Compound & Symmetry & Case & expt. & Theory & Remark & Result \\
\hline
Pt$_2$Sn$_2$Sr & C2/m & - & - & r²SCAN & - & highest vibration at Γ, without the longitudinal shift 178 cm⁻¹; lowest optical vibration 63 cm⁻¹; frequency of Sr in step with its own copies 93 cm⁻¹ \\
barium tellurite & Ama2 & - & - & r²SCAN & or more & hole mass in the heaviest direction 50 mₑ \\
B$_{13}$HOs$_8$Ru$_2$ & R3m & - & - & r²SCAN & - & computed band gap 0.00 eV \\
antiperovskite NSbSr$_3$ & Pm-3m & - & - & r2SCAN+rVV10 & - & volume 27.5 Å³/atom \\
BeOs$_2$ & I4/mmm & - & - & LDA & - & reflectance at 58.4 nm by TDDFT 33.9 %; reflectance at 30.4 nm by TDDFT 1.26 %; depth of absorption at 58.4 nm by TDDFT 4.8 nm; depth of absorption at 30.4 nm by TDDFT 22.5 nm \\
Br$_6$HgPb$_2$ & P-1 & - & - & rev-vdW-DF2 & - & volume 33.1 Å³/atom \\
Bi$_2$Ga$_2$Se$_5$ & P-3m1 & - & - & r2SCAN+D4 & - & formation energy -0.51 eV/atom \\
Mg$_4$NO$_4$Sc & I4/mmm & - & - & r²SCAN & - & formation energy -2.77 eV/atom \\
chalcopyrite CuInS2 & I-42d & - & - & DD-r2SCANH with spin-orbit coupling & - & excess of the least direct gap over the band gap by DD-r2SCANH 0.00 eV \\
S$_4$SbTl$_2$Y & P2/c & - & - & r²SCAN & - & formation energy -1.05 eV/atom \\
Ca3SbN & Pm-3m & - & - & r²SCAN & - & computed Kane energy of the transition across the least direct gap 1.69 eV \\
Cs$_2$KSb & F-43m & - & - & r²SCAN & - & formation energy -0.54 eV/atom \\
Li2MgCl4 & Pna21 & - & - & r²SCAN & - & volume 24.0 Å³/atom \\
YBr3(ClO2)2 & P2/c & - & - & r2SCAN+rVV10 & - & density 3.71 g/cm³; cohesive energy 3.10 eV/atom \\
BaAg2SnS4 & I222 & - & volume = 24.78 Å³/atom (diffraction) & r²SCAN & - & volume 25.4 Å³/atom \\
IRaTe & Pnma & - & - & r2SCAN+rVV10 & - & volume 41.5 Å³/atom \\
LaSY & P4/nmm & - & - & r²SCAN & - & volume 28.1 Å³/atom \\
AgLi$_2$Pb & Fm-3m & - & - & GGA-PBE & - & net magnetic moment 0.00 μB/atom \\
LuO$_6$Sc$_2$Y & Pmc2$_1$ & temperature: 300 & - & Boltzmann equation in PET-MAD, on a structure that the potential relaxed and DFT didn't & - & mean lattice thermal conductivity at 300 K by the Boltzmann equation in a learned potential 2.23 W/(m K); lattice thermal conductivity in its best direction at 300 K by the Boltzmann equation in a learned potential 2.30 W/(m K); lattice thermal conductivity in its worst direction at 300 K by the Boltzmann equation in a learned potential 2.09 W/(m K); ratio of the best direction's lattice thermal conductivity to the worst's at 300 K by the Boltzmann equation in a learned potential 1.10; mean lattice thermal conductivity with one isotope of each element at 300 K by the Boltzmann equation in a learned potential 2.23 W/(m K); mean width of the phonons, as a share of their frequency, at 300 K by the Boltzmann equation in a learned potential 4.1 % \\
zirconium triselenide & P2$_1$/m & - & - & HSE06+D3 & - & computed least direct gap 1.08 eV; density 6.07 g/cm³; energy above competing phases -102 meV/atom \\
Br$_2$Cs$_3$I$_4$La & P4$_2$/m & - & - & r2SCAN+rVV10 & - & density 4.34 g/cm³; energy above competing phases 18 meV/atom; cohesive energy 3.44 eV/atom \\
BaSb$_3$Zn$_3$ & C2/m & - & - & r²SCAN & - & net magnetic moment 0.00 μB/atom \\
LaYAg2 & Fm-3m & - & - & r²SCAN & - & volume 25.9 Å³/atom \\
VReRhGa & F-43m & - & - & r²SCAN & - & resistivity at 300 K of a square wire 8 nm wide in r2SCAN 112.9 μΩ cm \\
antiperovskite AsMg$_3$N & - & - & - & HSE06, of the electrons alone, at long wavelengths & - & refractive index 2.934; birefringence 0.000 \\
MgPd2Sn & I4/mmm & - & - & r²SCAN & - & share of sunlight that a flat surface absorbs 31 %; plasmonic quality −ε1/ε2 at 633 nm 1.00; reflectance at 633 nm 61 %; transmittance of daylight through a film 10 nm thick 51 %; contrast of the reflectance between polarisations at 633 nm 2 points; ratio of the second-greatest to the greatest of the three principal plasma energies 1 \\
GePb$_2$S$_3$ & P2$_1$/m & - & - & r2SCAN+rVV10 & - & net magnetic moment 0.00 μB/atom \\
BAsO3 & Cc & - & - & r²SCAN & - & static dielectric constant 5.8 \\
ordered In$_{0.25}$Ga$_{0.75}$As$_{0.25}$P$_{0.75}$ & Cm & - & - & r2SCAN+rVV10 & - & density 4.66 g/cm³; energy above competing phases 49 meV/atom; cohesive energy 3.61 eV/atom \\
Ca$_3$Ga$_4$Ni$_4$ & I-43m & - & - & r²SCAN & - & volume 17.9 Å³/atom \\
GeTe & Pnma & - & - & r2SCAN+rVV10 & - & hole mass in the lightest direction within the layers 0.16 mₑ; ratio of the heaviest to the lightest hole mass within the layers 1.3 \\
rock-salt columbium carbide & - & - & zone-centre TO phonon = 17 THz (zone-centre optical mode, TO and LO not distinguished) & PBEsol, harmonic & - & lowest optical phonon at Γ (negative if imaginary) by PBEsol 542 cm⁻¹; highest phonon at Γ without the LO shift by PBEsol 542 cm⁻¹; lowest phonon among the waves that double the cell (negative if imaginary) by PBEsol 115 cm⁻¹; most imaginary phonon (negative, or 0 if there is none) by PBEsol 0 cm⁻¹; top of the phonon spectrum by PBEsol 658 cm⁻¹; mean phonon frequency by PBEsol 388 cm⁻¹ \\